Computed values

monoclinic Ag2Au2Al (C2/m)
functional: PBEsol
ΔE_f: -0.2 eV/atom

trigonal Zr2TiNbN4 (P3m1)
functional: HSE06
ΔE_f: -1.6 eV/atom

orthorhombic CrNi2 (Cmcm)
functional: r2SCAN+rVV10
ΔE_f: 0.1 eV/atom

tetragonal IrNi2GaB (P4/mmm)
functional: HSE06
ΔE_f: -0.3 eV/atom

rhombohedral Mg4Rh3Ni (R-3m)
functional: HSE06
ΔE_f: -0.5 eV/atom

CaGa2O4 (P21)
functional: SevenNet-0+D3(BJ) (machine-learned potential)
ΔE_f: -2.3 eV/atom

Pb3SrO4 (Cmmm)
functional: HSE06
ΔE_f: -1.3 eV/atom

rhombohedral YAuSe2 (R-3m)
functional: PBEsol
ΔE_f: -1.1 eV/atom

trigonal InGeAsS (P3m1)
functional: HSE06+D3(BJ)
ΔE_f: -0.3 eV/atom

tetragonal WMo2Cr (P4/mmm)
functional: SCAN
remark: doubtful: it includes the strain energy of another functional's geometry
ΔE_f: 0.1 eV/atom

triclinic CaB2SiS6 (P1)
functional: RPA@r2SCAN
ΔE_f: -1.0 eV/atom

tetragonal ruthenium monoaluminide (RuAl) (I4_1/amd)
functional: r2SCAN+SOC
ΔE_f: -0.4 eV/atom
experimental value: RuAl (Pm-3m): formation enthalpy = -124 kJ/mol (give or take 0.017, by direct synthesis calorimetry)

rocksalt aluminium arsenide
functional: vdW-DF3-opt1
ΔE_f: -0.3 eV/atom
experimental value: AlAs (F-43m): formation enthalpy = -27.8 kcal/mol (298 K)

tetragonal strontium aluminum tantalate (Sr2AlTaO6) (P4/mmm)
functional: MS-PBEl
remark: doubtful: it includes the strain energy of another functional's geometry
ΔE_f: -3.0 eV/atom

hexagonal Sc2CAs (P6_3/mmc)
functional: PBEsol
ΔE_f: -0.9 eV/atom

monoclinic Ag2Al (P2_1/m)
functional: PBEsol
ΔE_f: -0.1 eV/atom

monoclinic Zn2HgSe2Te (Cm)
functional: WC
ΔE_f: -0.4 eV/atom

scheelite-type strontium tungsten oxide
functional: r2SCAN+D3(BJ)
ΔE_f: -2.9 eV/atom
experimental value: formation enthalpy = -1635 kJ/mol (298 K)

ZrAgAl2 (P4/mmm)
functional: LDA
ΔE_f: -0.4 eV/atom

orthorhombic NbRuRhPt (Pmmm)
functional: PBEsol
ΔE_f: -0.5 eV/atom

tetragonal TaTiSi (I4/mmm)
functional: HSE06
ΔE_f: -0.6 eV/atom

Cr2WRh9 (P-3m1)
functional: PBEsol
ΔE_f: -0.2 eV/atom

tetragonal ZnLaRu2Ge2 (P4mm)
functional: r2SCAN+rVV10
ΔE_f: -0.5 eV/atom

hexagonal Mo4InGeC2 (P-6m2)
functional: r2SCAN
ΔE_f: -0.1 eV/atom